PBE+D3(BJ) predicts that GeC3 (space group P-6m2) (on the lattice of SiC3) (remark: doubtful) has an elastic constant C11 of 613.1 GPa, an elastic constant C12 of 494.1 GPa, an elastic constant C13 of 15.92 GPa, an elastic constant C33 of 26.11 GPa and an elastic constant C44 of -19.68 GPa. PBE predicts that KAg2PS4 (space group I-42m) (remark: without LO-TO splitting) has a top optical phonon of 497 cm⁻¹. GW (G0W0@PBE) predicts that trigonal Ga2AlPAs2 (space group P3m1, No. 156) (-0.5% biaxial strain in the (0001) plane) has a calculated smallest direct gap of 1.565 eV. r2SCAN predicts that orthorhombic TlNiVO4 (space group Pnma, No. 62) has a largest spin moment on one atom of 1.610 μB. Measurements on Cr (Im-3m) find a volume of 11.99 Å³/atom (diffraction). PBE predicts that cubic Cr (space group Im-3m, No. 229) (remark: doubtful) has a volume of 11.5 Å³ per atom. RPBE predicts that hexagonal CoCu (space group P-6m2, No. 187) (+1% uniaxial strain along [11-20]) has a volume of 11.9 Å³ per atom. r2SCAN predicts that tetragonal ordered Hf0.5Zr0.5O2 (space group P-4m2, No. 115) (-2% uniaxial strain along [100]) has a calculated band gap of 4.75 eV. PBEsol gives InScZnO4 (space group R3m) (+1.5% uniaxial strain along [1-100]) a mean electron mass of 0.25 electron masses. B3LYP predicts that orthorhombic SrPbHfTiO6 (space group Pmm2, No. 25) (-3.6% uniaxial strain along [100]) has a calculated band gap of 3.94 eV. r2SCAN gives CaLaTa2O6 (space group Fm-3m) a volume of 13.0 Å³ per atom. GFN1-xTB (tight binding) gives orthorhombic Ga3PAs2 (space group Imm2, No. 44) (on the lattice of In3PAs2) a lowest optical phonon at the zone centre (negative if imaginary) of 70.31 cm⁻¹. r²SCAN+D3(BJ) gives tetragonal CuSe (space group P4/nmm, No. 129) (-2.25% uniaxial strain along [100]) a density of states within about 0.2 eV of the Fermi level of 0.670 states/eV per atom, a mean Fermi velocity of 4.665 10⁵ m/s, an energy relative to the unstrained cell of 1.952 meV/atom and a uniaxial stress, positive in tension of -1.462 GPa. PBE predicts that trigonal ScLuTi2O6 (space group P-3m1, No. 164) has a lattice constant a of 3.386 Å, a lattice constant c of 12.15 Å, a density of 5.667 g/cm³, a mean distance to the nearest neighbour of 2.034 Å, a shortest distance from O to its first shell of neighbours of 1.955 Å and a longest distance from O to its first shell of neighbours of 2.217 Å. r2SCAN predicts that monoclinic KLiNb2O6 (space group C2, No. 5) (+1.6% biaxial strain in the (001) plane) (remark: doubtful) has a mean electron mass of 3.82 electron masses. rev-vdW-DF2 gives hexagonal VReSe4 (space group P-6m2, No. 187) (at 3 GPa) a density of states within about 0.2 eV of the Fermi level of 0.906 states/eV per atom and a largest spin moment on one atom of 0.001 μB. PET-OMat-S (machine-learned potential) gives rhombohedral LaAs2AlO6 (space group R3, No. 146) (at 7.5 GPa) a volume of 12.6 Å³ per atom.